DFT results

Crystal	Space group	Case	Theory	Remark	Highest phonon wavenumber at q = 0 (without LO–TO splitting) [cm-1]	expt.
WRh2Al	I4/mmm	-	PBEsol	without LO-TO splitting	317	-
TeO₂	#5	under biaxial strain of -3% in the (100) plane	r2SCAN	without LO-TO splitting	799	TeO2 (P41212): highest zone-centre phonon 786 cm⁻¹ (at 85 K, by Raman scattering, on a single crystal)
TiSiO₄	#216	-	MACE-MPA-0 (machine-learned potential)	without LO-TO splitting	1008	-
Mn₂Ru₄Al₃In₃	#139	lattice fixed to that of Mn₂Fe₄Al₃In₃	r2SCAN	without LO-TO splitting	325	-
AgIr₇	#123	under biaxial strain of -1% in the (110) plane	PBEsol	without LO-TO splitting	216	-
NiO₂F₂	#2	-1.2% [010] uniaxial strain	rVV10	without LO-TO splitting	1184	-
Cs2Ga2As2O	C2/m	+4.5% shear strain between [100] and [010]	PBEsol	without LO-TO splitting	616	-
YNi3Ag2	P6/mmm	-	PBEsol	without LO-TO splitting	281	-
CrIrS	#63	-	rVV10	without LO-TO splitting	350	-
cubic perovskite BaRuO₃	-	-	SevenNet-0 (machine-learned potential)	without LO-TO splitting	391	BaRuO3 (9-layer polytype, R-3m): highest zone-centre phonon 625 cm⁻¹ (single crystal, 300 K, Raman scattering)
Ba₂SrNAs	#123	-	optPBE-vdW	without LO-TO splitting	166	-
MgNbVO₂F₈	#8	+3.6% [100] uniaxial strain	HSE06+D3(BJ)	without LO-TO splitting	1177	-